DFT results

rutile TiO2 (P42/mnm), +1% uniaxial strain along [001] | revPBE | cell volume per atom: 10.8 Å³ per atom [measured: unstrained TiO2 (P42/mnm): volume 10.39 Å³/atom (diffraction)]
FeMnF4 (No. 65) | MACE-MPA-0 (machine-learned potential) | cell volume per atom: 13.5 Å³ per atom
thortveitite-type Sc2Si2O7 | PET-OMat-S (machine-learned potential) | cell volume per atom: 11.8 Å³ per atom [measured: volume 11.47 Å³/atom (diffraction)]
Mn2SSe (No. 156), +1.6% biaxial strain in the (10-10) plane | PET-OMat-S (machine-learned potential) (remark: not the ground state) | cell volume per atom: 24.6 Å³ per atom
kyanite (Al2SiO5) (P-1) | r²SCAN | cell volume per atom: 9.2 Å³ per atom [measured: volume 9.19 Å³/atom (diffraction)]
VAlO4 (No. 113), at 8 GPa | MACE-MPA-0 (machine-learned potential) | cell volume per atom: 9.4 Å³ per atom
MgCaNH (No. 5) | PBE | cell volume per atom: 13.3 Å³ per atom
Ag3In3Bi2 (Pmm2), at 4 GPa | r²SCAN | cell volume per atom: 23.0 Å³ per atom